Computed values

Within HSE06, CdGa4As4S in R3m is found to have a maximum phonon frequency ω_max at Γ (HSE06, no NAC) of 354 cm^-1, a maximum IR mode intensity calculated with HSE06 of 917 km/mol per formula unit, a HSE06 total integrated infrared absorption intensity per unit volume of 10.52 km/mol per Å³, a strongest IR line intensity normalized to the sum of all IR intensities, calculated with HSE06 of 37 % and a strongest IR-active phonon frequency from the HSE06 hybrid functional of 268 cm^-1.

NaCu2Te2(10-10) in P-3m1, trigonal was studied in r2SCAN+rVV10, where its vacuum work function equals 4.14 eV.

CuCd2InSe4 in Cm, monoclinic was studied in r2SCAN+rVV10, where its E_form equals -0.60 eV per atom.

Within r²SCAN, Ba2TiSnO6 in Fm-3m, cubic is found to have a crystal density of 6.65 g/cc, an energy relative to competing phases of -2 meV atom⁻¹ and an atomization energy per atom of 5.84 eV per atom.

rhombohedral perovskite LaAlO3 was studied in HSE06 (remark: without LO-TO splitting), where its maximum zone-center phonon frequency (no LO-TO splitting) equals 771 cm^-1.

SrAl2SiO3N2 in P2_12_12_1, orthorhombic was studied in r²SCAN, where its cell volume per atom equals 12.5 Å3/atom.

monoclinic ZrO2 in P21/c was studied in r2SCANh (remark: without LO-TO splitting), where its maximum zone-center phonon frequency (no LO-TO splitting) equals 758 cm^-1. When it is measured, the highest zone-centre phonon is 757 cm⁻¹ (monoclinic, highest Raman-active mode, Raman spectroscopy).

BiGa2Al(BO3)4 in C2 was studied in r²SCAN, where its E_form equals -2.41 eV per atom.

Within r²SCAN, LiAg2Cd in Pmmn, orthorhombic is found to have a calculated band-gap energy of 0.00 eV.

Mg5Rh6Ge in Immm, orthorhombic was studied in r²SCAN, where its cell volume per atom equals 14.4 Å3/atom.

Within r2SCAN with the gap of HSE06, with independent particles, Mg3WO6 in R-3, rhombohedral is found to have a largest principal refractive index at 450 nm of 2.08.

TaVO4 in I4_1md, tetragonal was studied in r2SCAN+U, where its crystal density equals 7.38 g/cc and its energy relative to competing phases equals -46 meV atom⁻¹.

Within r2SCAN+U, AgCoF5 in C2/c, monoclinic is found to have a cell volume per atom of 13.7 Å3/atom. Experimentally, AgCoF5 (C2/c) has a volume of 13.41 Å³/atom (293 K, diffraction).

Within Boltzmann transport at a constant relaxation time (r2SCAN's bands fitted to HSE06's, with spin-orbit coupling), Y2CSe in R-3m, rhombohedral (temperature: 600, bands: hse06) is found to have a S (undoped, T = 600 K) of -149 μV K⁻¹.

Hf3SnO8 in P1 was studied in r2SCANh, where its ε(0) equals 17.4. Experimentally, Hf3SnO8 (alloy, Pbcn) has a static permittivity of 13 (dielectric measurement).

ZnCr2O4 in Fd-3m was studied in Boltzmann equation in r2SCAN+U, where its wave-like tunneling fraction of the lattice thermal conductivity at room temperature from the Boltzmann transport equation with r2SCAN+U equals 1.00 % and its mean phonon Γ/ω at room temperature (r2SCAN+U BTE) equals 0.54 %.

NaGdTi2O6 in Pmn2_1, orthorhombic was studied in Boltzmann equation in r2SCAN, where its proportion of κL due to wave-like phonon tunnelling at room temperature (Boltzmann equation, r2SCAN) equals 26.81 % and its mean relative phonon linewidth at room temperature (BTE, r2SCAN) equals 3.52 %.

The (110) surface of Zr3TiO8 in Fmm2 was studied in r2SCAN+rVV10, where its γ_surf equals 1.83 J/m2.

chalcopyrite-type ZnSnP2 was studied in a thermal average over PBEsol's bands (fitted to HSE06's, with spin-orbit coupling), where its conductivity effective mass of holes from the HSE06 band structure equals 0.506 m0.

Within r2SCAN+rVV10, La4O4S3 in Amm2, orthorhombic is found to have an E_form of -3.19 eV per atom.

Within r2SCAN+U, CrTiN2 in R-3m, rhombohedral is found to have a magnetic moment per atom of 0.51 μB/atom.

Ba5Ta4O15 in P-3m1 was studied in r2SCAN with the gap of HSE06, with independent particles, where its largest principal refractive index at 450 nm equals 2.17.

YTiSbO6 in P312, trigonal was studied in G0W0 from r2SCAN (with r2SCAN's spin-orbit coupling added), where its calculated direct bandgap Eg,dir (G0W0 with SOC) equals 5.34 eV and its calculated Eg,dir − Eg (G0W0+SOC) equals 0.16 eV.

NaCuSe2 in P21/c (temperature: 600, bands: hse06, carriers: electrons, doping: 19) was studied in AMSET without the carriers' screening of phonons (r2SCAN's bands fitted to HSE06's, with spin-orbit coupling), where its AMSET-predicted Seebeck coefficient α at 600 K for 10¹⁹ cm⁻³ electron doping equals -352 μV K⁻¹, its (S²σ)_max (n-type, T = 600 K, AMSET) equals 9.8 μW/(cm K²), its peak n-type thermoelectric power factor S²σ at 600 K along the most favorable axis, from AMSET equals 16.1 μW/(cm K²), its thermoelectric power factor (PF) anisotropy ratio, best/worst axis, with electron doping optimised for the best axis (AMSET, T = 600 K) equals 2.7 and its ZT at optimal n-type doping (T = 600 K, assumed κL) equals 0.41.